Calculated properties

Formula  Space group  Case  Theory  Remark  Result  experimental value
orthorhombic ordered Cs2AgTa0.5Nb0.5Se4  F222  -  HSE06  -  formation energy -1.10 eV per atom  -
Hg4ZnS2Te3  R3m  -  PET-MAD-S 1.6 (machine-learned potential)  -  lowest optical phonon at the zone centre (negative if imaginary) 16.69 cm⁻¹  -
In5Sb3As2  C2  -  r²SCAN  -  density 5.583 g/cm³; mean distance to the nearest neighbour 2.709 Å; lattice constant a 14.23 Å; lattice constant b 6.382 Å; lattice constant c 10.07 Å; β of the conventional cell 134.9 °  -
trigonal ordered Cd0.25Zn0.75S0.75Te0.25  P3m1  at 1 gigapascals  OFR2  -  calculated smallest direct gap 0.382 eV  -
monoclinic Sr2SiSe5  Cm  -  PBEsol  -  mean distance from the Sr site to its 10 nearest neighbours 3.351 Å  -
InGa2AsNSb  P1  -  HSE06  doubtful: it includes the strain energy of another functional's geometry  energy of mixing from InGa2As2Sb and InGa2N2Sb in the Cm structure 10.66 meV/atom  -
tetragonal ordered Cs0.5K0.5CdCl2Br  I4/mmm  -  r²SCAN  -  electron effective mass 0.25 electron masses  -
orthorhombic ordered Nb0.5Ta0.5Mo2  Cmmm  -  HSE06  -  formation energy -0.17 eV per atom  -
tetragonal InAuRa2O4  P4/mmm  (110) biaxial strain, ε = +0.75%  HSE06  -  lattice constant a 4.222 Å; lattice constant c 8.630 Å; density 8.938 g/cm³; mean distance to the nearest neighbour 2.265 Å; shortest distance from In to its first shell of neighbours 2.111 Å; longest distance from In to its first shell of neighbours 2.310 Å  -
orthorhombic ordered YSc0.5In0.5N2  Pmm2  uniaxial [001] strain of -2.4%  PBEsol on HSE06 bands + SOC  -  electron mobility at 300 K (mean over directions) 209.4 cm²/(V s); electron mobility at 300 K (along the stress) 303.3 cm²/(V s); electron mobility at 300 K (across the stress, on average) 162.6 cm²/(V s); hole mobility at 300 K (mean over directions) 103.3 cm²/(V s); hole mobility at 300 K (along the stress) 208.2 cm²/(V s); hole mobility at 300 K (across the stress, on average) 50.80 cm²/(V s)  -
tetragonal Ti4Se5  I4/m  -  AM05  doubtful: it includes the strain energy of another functional's geometry  formation energy -1.07 eV per atom  -
tetragonal TaScSr2O6  P4/mmm  lattice fixed to that of Ba2ScTaO6  HSE06  -  mean distance to the nearest neighbour 2.182 Å; mean distance from the Sr site to its 12 nearest neighbours 2.913 Å  -
CaSnO3  R-3  -3% uniaxial strain along [11-20]  CAM-B3LYP  doubtful: the step to a band edge, which was taken from another method's bands, may not hold here  calculated band gap 8.00 eV  unstrained CaSnO3 (R-3): band gap 4.4 eV (powder, optical absorption)
V2AlC MAX phase  P63/mmc  -1.5% biaxial strain in the (10-10) plane  LDA  -  density of states within about 0.2 eV of the Fermi level 0.550 states/eV per atom  -
tetragonal In4CuNi  P4/mmm  -  LDA  -  density of states within about 0.2 eV of the Fermi level 0.338 states/eV per atom  -
tetragonal In3HfSc2  P4/mmm  -  WC  -  formation energy -0.39 eV per atom  -